First-principles data

Q: What does r²SCAN+U give for Y₂Cr₃O₁₂ (yttrium chromate(VI)) (P4̄, No. 81) (non-spin-polarized)?
A: The mean atomic volume is 20 Å³/atom.

Q: What does r2SCAN give for LiNi₂H₃ (C2/m, No. 12)?
A: The mean atomic volume is 6 Å³/atom.

Q: What does r2SCAN give for TiNb₂Mo (Immm, No. 71)?
A: The mean atomic volume is 17 Å³/atom.

Task: estimate the HSE06 result for Li₂CuAs (P6₃/mmc, No. 194).
Answer: mean atomic volume 15 Å³/atom

Q: What does r2SCAN give for PbBi₂O₆ (P3̄1m, No. 162)?
A: The mean atomic volume is 16 Å³/atom.

Task: estimate the r2SCAN result for LaPtGe (Pnma, No. 62).
Answer: mean atomic volume 22 Å³/atom

As measured, AgI (P6mm) has a volume of 34.45 Å³/atom (diffraction).
Q: What does r²SCAN+rVV10 give for AgI (silver iodide) (I4/mmm, No. 139)?
A: The mean atomic volume is 31 Å³/atom.

Q: What does r²SCAN+U give for Na₃Mn₂O₅ (P1̄, No. 2)?
A: The mean atomic volume is 11 Å³/atom.

Task: estimate the r2SCAN result for RbKMn2N2 (P4mm).
Answer: mean atomic volume 26 Å³/atom

Task: estimate the r²SCAN+rVV10 result for Tl₅Be₃F₁₁ (P3m1, No. 156).
Answer: mean atomic volume 17 Å³/atom

Q: What does r2SCAN give for Ca₅Sn₃ (I4/mcm, No. 140)?
A: The mean atomic volume is 32 Å³/atom.

Q: What does r²SCAN+rVV10 give for KY(CO₃)₂ (potassium yttrium carbonate) (R3̄, No. 148)?
A: The mean atomic volume is 14 Å³/atom.

Q: What does r²SCAN+rVV10 give for NbCo₂Au (Fm3̄m, No. 225)?
A: The mean atomic volume is 14 Å³/atom.

Q: What does PBE give for Nb₄MoRu₃ (Im3̄m, No. 229)?
A: The mean atomic volume is 16 Å³/atom.

In the lab, Mo3S4 (R-3) shows a volume of 18.99 Å³/atom (diffraction).
Q: What does r2SCAN give for Mo₃S₄ (P6₃/m, No. 176) (non-spin-polarized)?
A: The mean atomic volume is 18 Å³/atom.

Q: What does PBE give for SrSnN₂ (R3̄m, No. 166)?
A: The mean atomic volume is 15 Å³/atom.

Task: estimate the HSE06 result for ordered GaAs₀.₅P₀.₅ (P3m1, No. 156).
Answer: mean atomic volume 22 Å³/atom

Measurements on Sn2S3 (Pnma) find a volume of 23.28 Å³/atom (diffraction).
Q: What does r²SCAN+rVV10 give for ottemannite Sn2S3 (Pnma)?
A: The mean atomic volume is 24 Å³/atom.

Task: estimate the r2SCAN result for SrY₂Sc₂O₇ (I4/mmm, No. 139).
Answer: mean atomic volume 14 Å³/atom

Task: estimate the r2SCAN result for UAlSi (I-4m2).
Answer: mean atomic volume 21 Å³/atom

Q: What does r²SCAN+rVV10 give for BrF₂ (P1, No. 1)?
A: The mean atomic volume is 18 Å³/atom.

Task: estimate the r2SCAN result for NaBiHf2O6 (Pc).
Answer: mean atomic volume 13 Å³/atom

Q: What does r²SCAN+rVV10 give for Cs₂AgBSe₄ (C2, No. 5)?
A: The mean atomic volume is 32 Å³/atom.

Task: estimate the r²SCAN+rVV10 result for Cs₂NiO₃ (Cmme, No. 67).
Answer: mean atomic volume 22 Å³/atom